ZrMo<sub>2</sub>SnSe<sub>8</sub> (P2/m, No. 10), at 1 GPa by GFN1-xTB (tight binding) (remark: doubtful: it relaxed to a cell whose proportions differ from the given one's by over 8%) → average volume per atom 20.4 Å3/atom
CuTlTe<sub>2</sub> (P-4m2, No. 115) by PBEsol+D3(BJ) → average volume per atom 29.3 Å3/atom
Cd<sub>2</sub>Hg<sub>2</sub>STe<sub>3</sub> (P3m1, No. 156), +0.5% biaxial strain in the (0001) plane by PBEsol → average volume per atom 32.1 Å3/atom
B3 zinc monoxide by PBEsol → average volume per atom 11.8 Å3/atom; vs expt.: ZnO (P63mc): volume 11.90 Å³/atom (293 K, diffraction)